Computed values

When NdFeO3 (Pnma) is measured, a = 3.87 Å (perovskite, cubic or pseudocubic cell, on the paper's own axes). rVV10 predicts that NdFeO3 (Pnma) has an a-axis lattice constant of 5.716 Å, a unit-cell edge length b of 7.821 Å and a c lattice constant of 5.486 Å.

r2SCAN0 predicts that K2Mo3O10 (C2/c) has an a-axis lattice constant of 13.958 Å, a unit-cell edge length b of 7.925 Å, a c lattice constant of 8.850 Å and a beta of 98.95 °.

When CaSi2O5 (C2/c) is measured, a = 6.342 Å (single crystal, single-crystal X-ray diffraction at room pressure, on the paper's own axes). r²SCAN predicts that titanite-type CaSi2O5 (C2/c) has an a-axis lattice constant of 6.355 Å, a unit-cell edge length b of 8.393 Å, a c lattice constant of 6.561 Å and a beta of 113.35 °.

As measured, Cd (P63/mmc) has a = 2.979, c = 5.616 Å (hcp, polycrystal, 298 K, powder x-ray diffraction). LAK predicts that hcp Cd (P63/mmc) has an a-axis lattice constant of 3.043 Å and a c lattice constant of 6.282 Å.

As measured, Be4B (P4/nmm) has a = 3.38, c = 7.06 Å (295 K). revTPSS gives Be4B (No. 129) an a-axis lattice constant of 3.337 Å and a c lattice constant of 7.007 Å.

rVV10 gives K2B4O7 (No. 2) an a-axis lattice constant of 6.513 Å, a unit-cell edge length b of 9.597 Å, a c lattice constant of 10.441 Å, an interaxial angle alpha of 89.48 °, a beta of 77.28 ° and a unit-cell parameter γ of 78.79 °.

Experimentally, PbVO3Cl (Pnma) has a = 10.022, b = 5.288, c = 7.171 Å (single crystal, 153 K, single-crystal X-ray diffraction, on the paper's own axes). revPBE+D3 predicts that PbVO3Cl (No. 62) has an a-axis lattice constant of 10.086 Å, a unit-cell edge length b of 5.280 Å and a c lattice constant of 7.242 Å.

In the lab, VOCl (Pmmn) shows a = 3.295 Å (powder X-ray Rietveld refinement, on the paper's own axes). HSE gives VOCl (Pmmn) an a-axis lattice constant of 3.303 Å, a unit-cell edge length b of 3.758 Å and a c lattice constant of 8.960 Å.